CoRu2W (space group #166), keeping the WMo2Co lattice
functional: PBEsol+DMFT
max. long-lived d moment (PM state): 1.713 μ_B
largest equal-time local magnetic moment of any d shell: 1.953 μ_B

C10H8Br2Cl2N2Pd (space group P-1), at 0.5 GPa
functional: r2SCAN+D3(BJ)
remark: doubtful
average electron effective mass: 7.19 m0

strontium nickelate (space group #186)
functional: DFT (PBEsol)
remark: without LO-TO splitting
highest-frequency Γ mode without LO–TO splitting: 671 cm⁻¹

Pd4MnNi4 (space group I4/mmm)
functional: SevenNet-0 (machine-learned potential)
enthalpy of formation: -0.01 eV atom⁻¹

MnRhNiAl (space group Pmmm)
functional: rMS-RPBEl
remark: doubtful: it includes the strain energy of another functional's geometry
enthalpy of formation: -0.61 eV atom⁻¹

Pd6Si (space group P4/mmm), at 6 GPa
functional: GFN1-xTB (tight binding)
cell volume per atom: 15.4 Å³ per atom

La6GeAs2 (space group #38)
functional: SevenNet-0 (machine-learned potential)
enthalpy of formation: -0.87 eV atom⁻¹

pyrochlore Lu2V2O7 (space group Fd-3m), at 4 GPa
functional: DFT (PBEsol)
D(E) averaged from about 0.4 eV below to about 0.4 eV above E_F: 0.476 states/eV per atom
DOS spin polarization near E_F: 97.57 %
largest local magnetic moment (spin contribution): 0.996 μ_B
measured: Lu2V2O7 (Fd-3m) at ambient pressure: ordered moment = 0.97 μB (powder, for V, 5 K, SQUID saturation moment per V)

fergusonite lutetium niobate (space group #15), +1% [010] uniaxial strain
functional: DFT (PBEsol)
remark: doubtful
average electron effective mass: 1.53 m0

Pd7Co2 (space group #162)
functional: SCAN+rVV10
D(E) averaged from about 0.2 eV below to about 0.2 eV above E_F: 0.741 states/eV per atom
DOS spin polarization near E_F: -53.52 %
largest local magnetic moment (spin contribution): 2.193 μ_B

In2NiGd (space group #63)
functional: DFT (PBEsol)
D(E) averaged from about 0.2 eV below to about 0.2 eV above E_F: 0.545 states/eV per atom
DOS spin polarization near E_F: -24.17 %
largest local magnetic moment (spin contribution): 6.849 μ_B

ordered Ba0.25Sr0.75O2 (space group #69), ε = -3% along [001], all other strain components zero
functional: GW (G₀W₀@r2SCAN)
calculated minimum direct energy gap: 5.067 eV